Calculated properties

- zirconium germanate (space group Cmmm, No. 65): SevenNet-0 (machine-learned potential) bulk modulus 196 GPa; vs experimental value: ZrGeO4 (I41/a): bulk modulus 238 GPa (high-pressure angle-dispersive powder X-ray diffraction)
- ScLuO3 (space group P-3m1, No. 164): MACE-MPA-0 (machine-learned potential) bulk modulus 161 GPa
- Al2TaNbO8 (space group Cm, No. 8): PET-OMat-S (machine-learned potential) bulk modulus 177 GPa
- InB3Al2N6 (space group Cm): PET-MAD-S 1.6 (machine-learned potential) bulk modulus 204 GPa
- Cd2GaTaP4 (space group Pmm2, No. 25): DFT (PBEsol) bulk modulus 72 GPa
- Al3PAs2 (space group Cc, No. 9): PET-OMAD-S (machine-learned potential) bulk modulus 72 GPa
- Ge3Sn (space group P-4m2, No. 115): GFN1-xTB (tight binding) bulk modulus 69 GPa
- zinc-blende SiGe (space group F-43m): DFT (PBEsol) bulk modulus 81 GPa
- CeGdCuO4 (space group Cmcm, No. 63): MACE-MPA-0 (machine-learned potential) bulk modulus 146 GPa
- InAlN2 (space group P4/mmm, No. 123): MACE-MPA-0 (machine-learned potential) bulk modulus 217 GPa
- rocksalt cadmium sulfide (space group Fm-3m, No. 225): WC bulk modulus 90 GPa; vs experimental value: CdS (wurtzite, P63mc): bulk modulus 62.7 GPa
- In2GaAs3 (space group P3m1): MACE-MPA-0 (machine-learned potential) bulk modulus 53 GPa
- Mg6As3P (space group R-3m, No. 166): PET-MAD-S 1.6 (machine-learned potential) bulk modulus 55 GPa
- LiAuTe (space group Fddd, No. 70): MACE-MPA-0 (machine-learned potential) bulk modulus 26 GPa
- ZrSiTe (space group P4/nmm): MACE-MPA-0+D3(BJ) (machine-learned potential) bulk modulus 106 GPa; vs experimental value: bulk modulus 40.9 GPa (single crystal, high-pressure single-crystal X-ray diffraction)
- antiperovskite Ca3PbO: DFT (PBEsol) bulk modulus 57 GPa
- Ba3TaZr2O9 (space group P4/mmm): MACE-MPA-0 (machine-learned potential) bulk modulus 152 GPa
- CsCl-type RuTi: MACE-MPA-0 (machine-learned potential) bulk modulus 232 GPa
- GeSi11 (space group Cm, No. 8): GFN1-xTB (tight binding) bulk modulus 83 GPa
- Ga2B2AsSb3 (space group Pm, No. 6): MACE-MPA-0 (machine-learned potential) bulk modulus 70 GPa
- AuCu3-type ScIn3 (space group Pm-3m): SevenNet-l3i5 (machine-learned potential) bulk modulus 58 GPa
- V8CN (space group P4/mmm, No. 123): MACE-MPA-0 (machine-learned potential) bulk modulus 205 GPa
- rocksalt magnesium sulfide (space group Fm-3m, No. 225): DFT (PBEsol) bulk modulus 79 GPa; vs experimental value: bulk modulus 78.9 GPa
- TiNb3N2 (space group Imm2, No. 44): PET-OMat-S (machine-learned potential) bulk modulus 190 GPa